{"compound": "hexagonal Pd2Ge", "space_group": "P-62m", "method": "DFT (LDA)", "enthalpy of formation [eV/atom]": -0.58}
{"compound": "TiMn2 Laves phase", "method": "optB86b-vdW", "net magnetization [μB per atom]": 0.00}
{"compound": "rhombohedral chromium tribromide", "method": "hybrid DFT (HSE06)", "average volume per atom [Å^3/atom]": 31.2, "observed": "volume = 25.74 Å³/atom (diffraction)"}
{"compound": "calcite CaCO3", "space_group": "R-3c", "method": "HSEsol", "remark": "of the electrons alone, at long wavelengths", "refractive index n": 1.60, "birefringence": 0.162, "observed": "refractive index = 1.601 (calcite, single crystal, at 589 nm, mean of the principal indices), size of the birefringence = 0.17 (calcite, at 589 nm)"}
{"compound": "zinc-blende beryllium sulfide", "method": "PBE0", "theoretical smallest direct gap [eV]": 7.53}
{"compound": "BaSnS2", "space_group": "P2_1/c", "method": "r2SCAN+rVV10", "average volume per atom [Å^3/atom]": 28.8, "observed": "volume = 28.57 Å³/atom (diffraction)"}
{"compound": "ferrous sulfate", "space_group": "Pnma", "method": "DFT (r2SCAN)", "average volume per atom [Å^3/atom]": 11.8, "observed": "volume = 11.81 Å³/atom (293 K, diffraction)"}
{"compound": "Ba2GdInSe5", "space_group": "Cmc2_1", "system": "on the r2SCAN+rVV10 structure", "method": "r2SCAN0", "theoretical smallest direct gap [eV]": 2.94, "observed": "band gap = 2.24 eV (diffuse reflectance)"}
{"compound": "hauerite (manganese disulfide)", "space_group": "Pa-3", "method": "PBE0", "bulk modulus K [GPa]": 67, "observed": "bulk modulus = 65.9 GPa (pyrite, powder, 300 K, synchrotron XRD in diamond anvil cell)"}
{"compound": "helvite (Be3Mn4Si3O12S)", "method": "BLYP", "theoretical band gap [eV]": 2.42}
{"compound": "chromium(II) fluoride", "space_group": "P2_1/c", "method": "vdW-DF3-opt2", "length of lattice vector a [angstrom]": 3.604, "cell parameter along the b axis [angstrom]": 4.643, "c-axis lattice parameter [angstrom]": 5.488, "angle between the a and c axes [°]": 121.11, "observed": "a = 3.505 Å (diffraction cell quoted from ICSD 31827, on the paper's own axes)"}
{"compound": "GdPd", "space_group": "Cmcm", "method": "BLYP", "enthalpy of formation [eV/atom]": -1.00, "observed": "formation enthalpy = -165.2 kJ/mol, or -0.8561 eV/atom (powder, direct synthesis calorimetry)"}